{"compound": "SiSeF8", "space_group": "P212121, no. 19", "method": "r2SCAN+rVV10", "magnetic moment [μB per atom]": 0.00}
{"compound": "Y2BeSi2", "space_group": "P4/mbm, no. 127", "method": "r2SCAN", "volume [Å³ per atom]": 19.4}
{"compound": "Cu3AsTe4", "space_group": "P-43m, no. 215", "method": "r2SCAN+rVV10", "shear modulus [GPa]": 18, "Young's modulus [GPa]": 48}
{"compound": "NiTe (nickel(II) telluride)", "space_group": "P4/nmm, no. 129", "method": "r2SCAN+rVV10", "volume [Å³ per atom]": 20.8, "measured": "NiTe (P63/mmc): volume 18.15 Å³/atom (diffraction)"}